Calculated properties

Experimentally, Si3N4 (phase not stated) has a mean surface energy of 1.8 J/m² (clean powder surface). β-trisilicon tetranitride (P63/m) was studied in DFT (r2SCAN) (remark: with most of the surface rearranged), where its mean surface energy of the equilibrium shape equals 2.49 J/m², its share of the equilibrium shape on its main form of face equals 59 %, its flatness of the equilibrium shape equals 1, its elongation of the equilibrium shape equals 1.37, its sphericity of the equilibrium shape equals 0.92 and its formation energy of a 5 nm particle equals -1.073 eV per atom. CoSc10AlTa2Nb10O48 (P1) was studied in hybrid DFT (HSE06), where its calculated band gap equals 3.26 eV. Within DFT (r2SCAN), Nb3Mo2Si3C (P63/mcm) is found to have a shear modulus of 120 GPa and a Young's modulus of 308 GPa. The (311) facet of ScHfOs2 (Fm-3m) was studied in DFT (r2SCAN), where its surface energy equals 2.61 J/m². Within DFT (r2SCAN), Ag2MgGeS4 (I-42m) is found to have a formation energy of -0.63 eV per atom. K2SnCl4 (potassium tetrachlorostannate(II)) (Cc) was studied in r2SCAN+rVV10, where its bulk modulus equals 18 GPa. Sb2OSe2 (C2/m) was studied in r2SCAN+D4, where its bulk modulus equals 28 GPa. In the lab, Li2C2 (Immm) shows a bulk modulus of 39 GPa (powder, synchrotron XRD in a diamond anvil cell). Li2C2 (Immm) was studied in r2SCAN+rVV10, where its bulk modulus equals 45 GPa. Na2CeO3 (sodium cerate) (C2/m) was studied in DFT (r2SCAN), where its net magnetic moment equals 0.00 μB per atom. Within DFT (r2SCAN), the (010) surface of TiCu6Ga6 (Immm) is found to have an adsorption energy of whole NH3 in r2SCAN of -1.08 eV. IrAsTe (P213) was studied in DFT (r2SCAN), where its electronic permittivity by r2SCAN equals 16.90. Within an optimally tuned hybrid with spin-orbit coupling, Mg2OSe (Pmmn) is found to have a calculated band gap of 4.45 eV. The (01-13) surface of Al2AsP (P3m1) was studied in DFT (r2SCAN), where its surface energy equals 1.04 J/m². Si33C31 (P-43m) was studied in DFT (r2SCAN), where its density equals 3.18 g/cm³, its energy above competing phases equals 57 meV/atom and its cohesive energy equals 6.33 eV/atom. Within DFT (r2SCAN), BeGeSi29N40 (Pm) is found to have a shear modulus of 134 GPa and a Young's modulus of 340 GPa. Ni16CrSi7O32 (P-43m) was studied in r2SCAN+U, where its shear modulus equals 105 GPa and its Young's modulus equals 273 GPa.